Simulation summary

NaAg2 [Fd-3m] | r2SCAN meta-GGA | volume per atom: 21 Å^3/atom [experiment: volume 20.72 Å³/atom (diffraction)]
SiCO4 [C2], at 7.5 GPa | SevenNet-l3i5 (machine-learned potential) | volume per atom: 11 Å^3/atom
ZnSe [P4/nmm], -1.5% biaxial strain in the (001) plane | PET-MAD-S 1.6+D3(BJ) (machine-learned potential) | volume per atom: 22 Å^3/atom [experiment: unstrained ZnSe (F-43m): volume 22.55 Å³/atom (diffraction)]
SnSi7C5Ge3 [Pm] | PET-OMat-S (machine-learned potential) | volume per atom: 14 Å^3/atom
Al$_3$Sc$_2$Y$_2$N$_7$ [R$\bar{3}$m] | DFT (PBE) | volume per atom: 11 Å^3/atom
FeBiO$_3$ [R3m], at 2.5 GPa | DFT (PBEsol) | volume per atom: 11 Å^3/atom [experiment: FeBiO3 (R3c) at ambient pressure: volume 12.47 Å³/atom (295 K, diffraction)]
Bi$_2$TeI [R$\bar{3}$m], -3.6% biaxial strain in the (0001) plane | PBE+D3(BJ) | volume per atom: 36 Å^3/atom
rock-salt SrSe [Fm$\bar{3}$m], at 8 GPa | PBEsol+D3(BJ) | volume per atom: 25 Å^3/atom [experiment: SrSe (Fm-3m) at ambient pressure: volume 30.23 Å³/atom (diffraction)]
GeSi2N4 [Imma] | MACE-MPA-0 (machine-learned potential) | volume per atom: 9 Å^3/atom
defect chalcopyrite CdIn2Se4 [I-4] | MACE-MPA-0 (machine-learned potential) | volume per atom: 31 Å^3/atom
ordered Hf$_{0.5}$Ti$_{0.5}$N [P4/mmm], +3% biaxial strain in the (001) plane | vdW-DF-cx | volume per atom: 11 Å^3/atom
Ni$_4$B$_3$ [C2/c], +1% biaxial strain in the (100) plane | vdW-DF-C09 | volume per atom: 8 Å^3/atom [experiment: unstrained Ni4B3 (C2/c): volume 8.52 Å³/atom (diffraction)]
Zr3As [P63/mmc] | DFT (PBEsol) | volume per atom: 20 Å^3/atom
In3AlN4 [C2/m] | DFT (PBE) | volume per atom: 12 Å^3/atom
TaSiCSn [Pmm2], at 5 GPa | DFT (PBE) | volume per atom: 16 Å^3/atom
ordered W$_{0.5}$Mo$_{0.5}$Se$_{0.75}$Te$_{1.25}$ [Pm], -0.75% biaxial strain in the (001) plane | r2SCAN+D3(BJ) | volume per atom: 24 Å^3/atom
MoHfLi$_2$O$_6$ [R$\bar{3}$] | PBEsol+U | volume per atom: 11 Å^3/atom
WGeSi [Cmcm], -1% biaxial strain in the (010) plane | LAK | volume per atom: 14 Å^3/atom
ReCa$_3$H$_7$ [P6$_3$/mmc] | PET-OMat-S (machine-learned potential) | volume per atom: 13 Å^3/atom
AlGa$_5$N$_6$ [Cm], -3% biaxial strain in the (001) plane | GFN1-xTB (tight binding) | volume per atom: 12 Å^3/atom
NiCo$_3$Fe$_4$ [Cmmm], +0.75% uniaxial strain along [010] | DFT (PBE) | volume per atom: 12 Å^3/atom
tetragonal TiSrO$_3$ [I4/mcm] | r2SCAN meta-GGA | volume per atom: 12 Å^3/atom [experiment: volume 11.84 Å³/atom (diffraction)]
PbSi$_2$C$_2$Sn [Imm2] | PET-OMAD-S (machine-learned potential) | volume per atom: 17 Å^3/atom
Ca$_2$N [R$\bar{3}$m] | DFT-LDA | volume per atom: 22 Å^3/atom [experiment: volume 24.02 Å³/atom (298 K, diffraction)]